hybrid DFT (HSE06) predicts that CsCdAuS2 in #67 (cell and ions relaxed in r2SCAN+rVV10) has a calculated bandgap of 3.1 eV. When CsCdAuS2 (orthorhombic) is measured, the band gap is 3.06 eV.

r2SCAN0 gives PdSe in #135 a calculated bandgap of 1.7 eV. In experiments on PdSe (P42/m), the band gap is 0.2 eV (thermal gap).

PBE0 predicts that B2 CsCl has a calculated bandgap of 7.2 eV. As measured, it has a band gap of 8.3 eV.

mBJ predicts that α-GeSe (cell and ions relaxed in r2SCAN+rVV10) has a calculated bandgap of 1.2 eV. Experimentally, it has a band gap of 1.0 eV (single crystal, optical absorption).

BLYP gives CaC2 in #139 a calculated bandgap of 1.7 eV.

LAK predicts that scacchite (MnCl2) in R-3m has a calculated bandgap of 3.2 eV.

QSGW gives CaAlSiN3 in #9 (with r2SCAN cell and atomic positions) a calculated bandgap of 6.5 eV. Experimentally, CaAlSiN3 (alloy, Cmc21) has a band gap of 5.0 eV.

QSGW gives CdSiP2 chalcopyrite (with r2SCAN cell and atomic positions) a calculated bandgap of 2.4 eV. Experimentally, CdSiP2 (I-42d) has a band gap of 2.1 eV (chalcopyrite, 77 K, pseudodirect).

r2SCAN0 predicts that AlVTe2O8 in P21/c (on the r2SCAN+rVV10 structure) has a calculated bandgap of 4.9 eV. Experimentally, AlVTe2O8 (P21/c) has a band gap of 2.9 eV (UV-vis diffuse reflectance).

PBE+D3 predicts that demicheleite-(I) (BiSI) in #62 has a calculated bandgap of 1.7 eV. Experimentally, BiSI (Pnma) has an optical gap of 1.64 eV (optical absorption).

LC-ωPBE predicts that Ba3GeS5 in #62 (cell and ions relaxed in r2SCAN+rVV10) has a calculated bandgap of 8.2 eV. Experiment gives it a band gap of 3.0 eV (orthorhombic, single crystal).

r2SCANh predicts that Bi3O4Cl in #15 (with r2SCAN cell and atomic positions) has a calculated bandgap of 3.6 eV. As measured, it has a band gap of 2.79 eV (powder, indirect).

HSE06+D3 predicts that Ba3ThSe7 in #44 has a calculated bandgap of 1.7 eV.

r2SCAN0 predicts that BaAl4Se7 in #7 has a calculated bandgap of 4.4 eV.

HSEsol gives rock-salt EuS in Fm-3m a calculated bandgap of 0.4 eV. Experimentally, it has an optical gap of 1.64 eV (298 K, absorption edge, optical absorption).

PBE0 predicts that akermanite Ca2MgSi2O7 has a calculated bandgap of 7.0 eV. As measured, it has an optical gap of 7.0 eV (roughly, between 10 K and room temperature, from the excitation spectra of Eu²⁺).

G0W0 from HSE06 gives rock-salt NaCl (with r2SCAN cell and atomic positions) a calculated bandgap of 8.8 eV. As measured, NaCl (Fm-3m) has a band gap of 8.97 eV.

optB86b-vdW gives Ba6BiB3S12 in P21/c a calculated bandgap of 2.5 eV.

GLLB-SC predicts that CsBiGeS4 in #14 (cell and ions relaxed in r2SCAN+rVV10) has a calculated bandgap of 3.3 eV. Experiment gives CsBiGeS4 (monoclinic) a band gap of 2.28 eV.

DFT (r2SCAN) gives 1T-TiS2 in #164 a calculated bandgap of 0.2 eV. When it is measured, the band gap is 0.3 eV (CdI2 type, single crystal).

PBE0 gives tetragonal TlSe a calculated bandgap of 1.5 eV. Experimentally, it has a band gap of 0.75 eV (tetragonal).

B3LYP predicts that InPS4 in #82 has a calculated bandgap of 3.7 eV. When it is measured, the band gap is 3.44 eV.

DFT (r2SCAN) gives CdI2-type MgI2 a calculated bandgap of 4.2 eV.

HSE06+D3 gives Na3Sn2ClF6 in #167 a calculated bandgap of 4.1 eV. Measurements on it find a band gap of 3.88 eV (UV-vis-NIR diffuse reflectance).